Computed values

- Mo1 Nb1 O4 [I41md]: r²SCAN+U (remark: without LO-TO splitting) highest zone-center phonon 786 cm-1
- Al2 As3 Ga1 [I-4m2]: r²SCAN+rVV10 volume 22.6 Å³/atom
- N4 O1 Ti8 [P-4m2]: r²SCAN resistivity at 300 K of a square wire 8 nm wide in r2SCAN, with any correction for spin-orbit coupling 95.9 μΩ cm, Drude lifetime of the electrons at 300 K in r2SCAN, with any correction for spin-orbit coupling 6.7 fs, phonon-limited resistivity at 77 K by Ziman's formula in r2SCAN, with any correction for spin-orbit coupling 9.13 μΩ cm, plasma energy in r2SCAN, with any correction for spin-orbit coupling 2.92 eV, rise of the phonon-limited resistivity with temperature at 300 K 0.419 % per K, ratio of the highest to the lowest resistivity by direction in r2SCAN, with any correction for spin-orbit coupling 1.17
- La5Ru4P4O6 [I4/mmm]: r²SCAN density 6.56 g/cm³, energy above competing phases 49 meV/atom, cohesive energy 6.40 eV/atom, states at Fermi level 0.23 per eV per atom
- In2Ga3O6N [R3m]: HSE calculated band gap 2.37 eV
- Bi1 F1 O2 [P4/mmm]: r²SCAN formation energy -0.98 eV/atom
- NaTaO2 [P63/mmc]: HSE calculated least direct gap 2.38 eV, calculated band gap with spin-orbit coupling 2.29 eV
- Cr3 Fe1 O12 Tb4 [P21/c]: r²SCAN+rVV10 (remark: 4f moments left out) largest atomic moment 3.80 μB, magnetisation 0.00 T, lead of parallel spins over the best other order -89 meV per magnetic atom
- Cd1 Ce1 N2 [P3m1]: HSE calculated band gap 2.69 eV
- S5 Sc6 Se1 [P-3m1]: anisotropic Eliashberg theory in r²SCAN superconducting temperature by anisotropic Eliashberg theory in r2SCAN 3.7 K
- B6 Nb1 Ti2 [P6/mmm], spin-orbit: if heavy: r²SCAN phonon-limited resistivity at 300 K along the best direction in r2SCAN, with any correction for spin-orbit coupling 5.53 μΩ cm, ratio of the highest to the lowest resistivity by direction in r2SCAN, with any correction for spin-orbit coupling 1.01, phonon-limited resistivity at 77 K by Ziman's formula 0.21 μΩ cm, rise of the phonon-limited resistivity with temperature at 300 K in r2SCAN, with any correction for spin-orbit coupling 0.521 % per K, Drude lifetime of the electrons at 300 K in r2SCAN, with any correction for spin-orbit coupling 22.6 fs, plasma energy in r2SCAN, with any correction for spin-orbit coupling 6.24 eV
- Rb4NaLu3Ta2O12 [P21212], gap: HSE06, wavelength: 589, thickness: 500: r²SCAN with independent particles and HSE06's gap, at long wavelengths long-wave refractive index by independent particles 1.81, long-wave birefringence by independent particles 0.069
- Na4Pd2TeSe2S [Cm]: vdW-DF3-opt2 formation energy -0.78 eV/atom
- Ge2 Tc5 W2 [I4mm]: r²SCAN volume 14.5 Å³/atom
- HfZrCu [C2/m], (40-1) surface: r²SCAN surface energy 1.99 J/m2
- Lu1 Ru1 Si3 [P2/m]: r²SCAN density 7.08 g/cm³, energy above competing phases 87 meV/atom, cohesive energy 5.52 eV/atom, states at Fermi level 0.32 per eV per atom
- Br4 Cs1 Mo1 [P2/m]: r²SCAN largest atomic moment 2.02 μB, magnetisation 0.00 T
- Cs2 Ge3 Hf3 O16 Rb1 Sb1 [Cc]: r²SCANh (remark: without LO-TO splitting) highest zone-center phonon 884 cm-1
- Mg2PdCuSnSb [R3m]: r²SCAN+rVV10 magnetic moment 0.00 μB/atom
- HgAl2Ge2O6 [P-31m]: HSE calculated band gap 2.67 eV
- Cs1 Cu1 Ge1 Se3(001) surface [P2221]: r²SCAN surface energy 0.27 J/m2
- γ-bismuth tungstate: HSE calculated band gap 3.31 eV
- O7 Ti3 Zn1 [R3]: r²SCANh calculated band gap 4.18 eV
- Co1 H6 K2 Li1 [P-3m1]: the Bethe-Salpeter equation (on r²SCAN's bands) binding energy of the lowest singlet exciton by the Bethe-Salpeter equation 2.323 eV, height of the first bright exciton above the lowest singlet 1732 meV, separation of the lowest singlet from the first that isn't dark 1732 meV, total oscillator strength of the first bright exciton 0.34 per nm³, best-polarised oscillator strength of the first bright exciton 1.0 per nm³, height of the lowest singlet exciton above the lowest triplet 481.5 meV
- Mo1 Si1 Tc2(211) surface [P4/mmm]: GGA-PBEsol surface energy 2.72 J/m2
- InSn4Sb5 [R3m]: r²SCAN+rVV10 magnetic moment 0.00 μB/atom
- TaFe2Ru9Ga2Al4 [C2/m], (100) surface: r²SCAN surface energy 2.66 J/m2
- Bi2MgTiO6 (bismuth magnesium titanate) [R3]: HSEsol calculated band gap 3.99 eV
- SrFe2O4 [Cmc21]: r²SCAN bulk modulus 77 GPa
- Bi2 Ir3 S2(0001) surface [R-3m]: r²SCAN work function 4.20 eV
- monoclinic ZrO2 [P21/c]: r²SCAN volume 11.8 Å³/atom [expt.: volume 11.72 Å³/atom (diffraction)]
- Ba(IO3)2 (barium iodate) [Pbcn]: r²SCAN+rVV10 largest acousto-optic figure of merit for longitudinal sound 79.74 10⁻¹⁵ s³/kg, largest Brillouin figure n⁷p²/ρv 1457.4 10⁻⁹ m² s/kg, change of the mean refractive index with pressure 31.90 10⁻³ per GPa, largest stress-optic coefficient 21.5 per TPa